SrCa2F6 (I4/mmm), (100) surface, 3.9 Å film | HSE06@PBE | calculated minimum direct band gap: 7.940 eV
(11-20)-oriented trigonal Sn2GeSeTe2 surface (P3m1, no. 156), slab thickness = 4.3 Å | HSE06@PBE | calculated minimum direct band gap: 1.328 eV
GaAlO3 (R3c) | HSE06@PBE | calculated minimum direct band gap: 5.758 eV [experiment: GaAlO3 (alloy, R-3c): band gap 6.45 eV (film, XPS energy-loss onset)]
InGaAlAs3 (P3m1), (11-20) surface, 6.3 Å film | DFT (LDA) | calculated minimum direct band gap: 0.632 eV
trigonal ZrSSe (P3m1, no. 156) | SCAN | calculated minimum direct band gap: 1.523 eV
zinc-blende ZnS (F-43m), (110) surface, 3.8 Å film | HSE06+D3(BJ) | calculated minimum direct band gap: 3.988 eV [experiment: bulk ZnS (sphalerite, F-43m): band gap 3.6 eV]
GaBi, film with its surfaces parallel to the (110) planes, ca. 11 Å thick | DFT-r2SCAN (remark: doubtful: the gap is so narrow that the bands may be crossed or inverted) | calculated minimum direct band gap: 0.150 eV
wurtzite SiGe (P63mc) | HSE06@PBE | calculated minimum direct band gap: 1.036 eV
monoclinic Bi2InSbTe3Se3 (Cm, no. 8) | DFT (LDA) (remark: doubtful: the gap is so narrow that the bands may be crossed or inverted) | calculated minimum direct band gap: 0.328 eV
beta-SbO2 (C2/c, no. 15) | DFT-PBEsol | calculated minimum direct band gap: 2.377 eV [experiment: SbO2 (Pna21): band gap 3.26 eV (powder, UV-vis absorption at room temperature)]
(0001)-oriented α-quartz SiO2 surface, slab thickness = 9.1 Å | DFT-PBEsol | calculated minimum direct band gap: 3.783 eV [experiment: bulk SiO2 (P42/mnm): optical gap 8.75 eV (single crystal, 290 K, optical absorption threshold)]
(11-20)-oriented rhombohedral GaAl3P3As surface (R3m, no. 160), slab thickness = 3.9 Å | DFT-PBEsol | calculated minimum direct band gap: 2.177 eV